Compound & Space group & System & experiment & Theory & Remark & Result \\
\hline
Ta3Cr5N4 & P4mm & - & - & r2SCAN meta-GGA & doubtful & a-axis length 2.997 Å; c-axis lattice parameter 14.64 Å \\
Ta$_{4}$Nb$_{4}$Mo & - & (110)-oriented film, around 14 Å in thickness, indices relative to the ordered structure's axes & - & DFT (PBEsol) & - & a-axis length 3.244 Å; unit cell dimension b 13.85 Å; mean distance to the closest neighbouring atom 2.755 Å; out-of-plane distance between the outermost atoms 11.44 Å \\
rhombohedral ordered Hf$_{0.5}$Ti$_{0.5}$VN$_{2}$ & R3m, no. 160 & - & - & r2SCAN meta-GGA & - & a-axis length 3.024 Å; c-axis lattice parameter 29.11 Å; mass density 8.304 g/cm3; mean distance to the closest neighbouring atom 2.106 Å; minimum distance between any two atoms 2.072 Å \\
monoclinic Zr$_{2}$NiS$_{4}$ & Cm, no. 8 & - & - & r2SCAN meta-GGA & - & a-axis length 13.24 Å; unit cell dimension b 3.688 Å; c-axis lattice parameter 6.315 Å \\
MgAg2GeS4 & Pmn21 & - & - & r2SCAN meta-GGA & - & a-axis length 7.688 Å; unit cell dimension b 7.072 Å; c-axis lattice parameter 6.580 Å \\
CrIn2Se4 & Imma & - & - & DFT (PBEsol) & - & a-axis length 7.786 Å; unit cell dimension b 8.060 Å; c-axis lattice parameter 10.97 Å; mass density 5.766 g/cm3; mean distance to the closest neighbouring atom 2.584 Å; mean bond length at the Se site for 4-fold coordination 2.653 Å \\
monoclinic Sb$_{3}$O$_{4}$Cl & P2/c, no. 13 & - & - & r2SCAN meta-GGA & - & a-axis length 9.811 Å; unit cell dimension b 5.319 Å; c-axis lattice parameter 5.643 Å \\
CoAlCl6 & - & Ge substituting for Co in a sheet, 1 in 4 & - & r2SCAN meta-GGA & doubtful: the cells may be in different spin or electronic states, so their differences needn't come from the stated change & a-axis length 6.016 Å; per-atom area change ΔA/A$_{0}$ 5.338 % \\
tetragonal ordered CoIn$_{0.2}$Al$_{0.8}$ & P4/mmm, no. 123 & - & - & DFT (PBEsol) & - & a-axis length 2.838 Å; c-axis lattice parameter 14.79 Å; mass density 7.212 g/cm3; mean distance to the closest neighbouring atom 2.462 Å; minimum distance between any two atoms 2.428 Å \\
rhombohedral Pd$_{8}$AuSn$_{6}$ & R$\bar{3}$, no. 148 & - & - & r2SCAN meta-GGA & - & a-axis length 7.812 Å; c-axis lattice parameter 16.44 Å \\
orthorhombic FeN$_{2}$ & Pnnm, no. 58 & point defect P$_{N}$, 1 of 16 replaced & - & DFT (PBEsol) & - & a-axis length 3.885 Å; unit cell dimension b 4.644 Å; c-axis lattice parameter 2.549 Å; mean nearest-neighbor distance d$_{NN}$ of the dopant site 1.636 Å; change in cell volume per atom 4.250 % \\
tetragonal Sr$_{2}$ScSbO$_{6}$ & I4/m, no. 87 & point defect Lu$_{Sr}$, 1 of 8 replaced & - & r2SCAN meta-GGA & - & a-axis length 5.650 Å; c-axis lattice parameter 8.159 Å; average nearest-neighbor distance at the 12-coordinate dopant site 2.732 Å; change in cell volume per atom -0.012 % \\
tetragonal Zr$_{3}$Pd$_{4}$Sb$_{2}$As$_{2}$ & I$\bar{4}$2m, no. 121 & - & - & HSE06 hybrid DFT & - & a-axis length 6.283 Å; c-axis lattice parameter 11.89 Å; mass density 7.728 g/cm3; mean distance to the closest neighbouring atom 2.647 Å; mean bond length at the Sb site for 4-fold coordination 2.690 Å \\
cubic Cs$_{2}$PoI$_{6}$ & Fm$\bar{3}$m, no. 225 & - & a = 11.79 Å & r2SCAN meta-GGA & - & a-axis length 12.00 Å \\
monoclinic Zn$_{3}$GaAlN$_{4}$ & Cc, no. 9 & point defect Ge$_{Al}$, dopant: Ge, 16.7% & - & r2SCAN meta-GGA & - & a-axis length 14.40 Å; unit cell dimension b 6.444 Å; c-axis lattice parameter 5.639 Å; average nearest-neighbor distance at the 4-coordinate dopant site 1.888 Å; change in cell volume per atom 0.821 % \\
orthorhombic Ba$_{2}$Ta$_{2}$O$_{7}$ & Cmcm, no. 63 & point defect K$_{Ba}$ (12-fold site), 1 of 8 replaced & - & r2SCAN meta-GGA & - & a-axis length 4.041 Å; unit cell dimension b 27.17 Å; c-axis lattice parameter 5.872 Å; average nearest-neighbor distance at the 12-coordinate dopant site 2.875 Å; change in cell volume per atom -0.929 % \\